First-principles data

BaTh(BO₃)₂ [R3̄] / HSE06 / calculated Eg 6.13 eV
AlNbN2 [P63/mmc] / HSEsol / calculated Eg 1.50 eV
Cu₂TiF₆ [P4₂/mnm] / HSE06 / calculated Eg 1.49 eV
(COS)(CO₂)₇ [R3] / HSE06 / calculated Eg 6.62 eV
LiCa₃YO₅ [C2] / r²SCAN / calculated Eg 4.30 eV
CaCd3Sb4O14 [R-3m] / HSE06 / calculated Eg 2.32 eV
PbTiO4 [Cmmm] / HSE06 / calculated Eg 2.36 eV
Hg5Cd12GeSe6S12 [Cm] / r2SCAN+rVV10 / calculated Eg 1.09 eV
bismuth oxytelluride (Bi₂O₂Te) [I4/mmm] / HSE06 with spin-orbit coupling / calculated Eg 0.09 eV
Ca₂Sc₂O₅ [P3̄m1] / HSE06 / calculated Eg 5.29 eV
KBaSiTe3 [C2/m] / HSE06 / calculated Eg 2.67 eV
ordered Tl₃CdBr₁.₅Cl₃.₅ [Cm] / G0W0 with spin-orbit coupling / calculated Eg 3.62 eV
Li2Ca2MgSn2Te6 [R-3m] / G0W0 with spin-orbit coupling / calculated Eg 1.46 eV
ordered NaMg₀.₇₅Zn₀.₂₅H₃ [P1̄] / DD-r2SCANH with spin-orbit coupling / calculated Eg 4.40 eV
ordered In₂Se₁.₅S₁.₅ [I4₁md] / HSE06 / calculated Eg 1.28 eV
La2Y3TaWO12 [C2] / G0W0 with spin-orbit coupling / calculated Eg 2.97 eV
Zr₃Ti₂Si₃ [Fmm2] / r²SCAN / calculated Eg 0.00 eV
ordered K₀.₅Na₀.₅Ag₂VO₄ [P1̄] / HSE06 / calculated Eg 2.69 eV
K2Cd3Te4 [P-3m1] / G0W0 with spin-orbit coupling / calculated Eg 2.10 eV [measured: K2Cd3Te4 (phase not stated): band gap = 2.26 eV]
Sr₂Pt₂In [C2/c] / r2SCAN+rVV10 / calculated Eg 0.00 eV
Rh₄GeO₈ [F4̄3m] / HSE06 / calculated Eg 2.33 eV
Sc₂Zr₂GeS₈ [C2/m] / r²SCAN / calculated Eg 1.16 eV
silver metagermanate (Ag₂GeO₃) [Cmc2₁] / HSE06 / calculated Eg 1.50 eV [measured: Ag2GeO3 (phase not stated): band gap = 1.8 eV]
Gd₁₂Al₁₂O₃₅ [P1] / HSE06 / calculated Eg 2.93 eV
Ca₈Ta₁₆O₃₁ [Pm] / HSE06 / calculated Eg 1.81 eV
MnCoRhSb [P4/nmm] / r²SCAN / calculated Eg 0.00 eV
Cu2ZnSiSe4 [Pc] / r²SCAN / calculated Eg 1.22 eV [measured: band gap = 2.22 eV (wurtz-kesterite, direct)]
AZTS (Ag₂ZnSnS₄) [Pm] / HSE06 / calculated Eg 0.96 eV
CaPbI₄ [C2/m] / HSE06 / calculated Eg 3.41 eV
InSnF₇ [P2₁] / evGW0 / calculated Eg 8.12 eV
MgGeO3 [P-31c] / HSE06 / calculated Eg 5.75 eV [measured: MgGeO3 (Pbca): optical gap = 5.68 eV (polycrystal, 295 K, diffuse reflectance)]
CeMgSc₄Nb₆O₂₄ [P1̄] / HSE06 / calculated Eg 3.71 eV